Crystal & Symmetry & Case & Theory & Result & experimental value \\
\hline
Fe$_4$Mn & C2/m & biaxial ε$_∥$ = +2.4%, (001) plane & PBEsol & calculated E$_{gap}$ 0.00 eV & - \\
CuAu-ordered InAgSe$_2$ & - & - & r2SCAN & volume 28.0 Å³ per atom & InAgSe2 (I-42d): volume = 27.00 Å³/atom (diffraction) \\
In3AuO6 & P-1 & at 2 GPa & r2SCAN & calculated E$_{gap}$ 1.69 eV & - \\
GaBP$_2$ & P3m1 & biaxial ε$_∥$ = +1.6%, (11-20) plane & PET-MAD-S 1.6 (machine-learned potential) & ΔE vs. the undeformed cell 6.947 meV atom⁻¹; mean in-plane normal stress in the tension-positive convention 4.280 GPa & - \\
GeSnSTe & P2/m & - & HSE06 & calculated E$_{gap}$ 0.00 eV & - \\
GaZnRhIr & F-43m & - & r2SCAN & C$_{44}$ 108.7 GPa; Poisson's ratio (Voigt–Reuss–Hill average) 0.309; polycrystalline longitudinal sound velocity 5.190 km/s; speed of sound (shear waves, polycrystal) 2.727 km/s; Debye temperature Θ$_D$ from the average sound velocity 380.7 K & - \\
In$_2$AuNi$_2$ & P3m1 & pressurized to 8 GPa & r2SCAN & unit cell dimension a 4.218 Å; c lattice constant 5.169 Å; ρ 11.34 g/cc; ⟨d$_{NN}$⟩ 2.537 Å; shortest In–neighbor distance in the first coordination shell 2.478 Å; longest In bond length in the first coordination shell 2.802 Å & - \\
Cu$_4$RhNb & F-43m & - & SevenNet-l3i5 (machine-learned potential) & G$_{VRH}$ 55.80 GPa; VRH Young's modulus 152.9 GPa; C$_{11}$ 274.9 GPa; C$_{12}$ 155.8 GPa; C$_{44}$ 53.43 GPa; Poisson's ratio (Voigt–Reuss–Hill average) 0.370 & - \\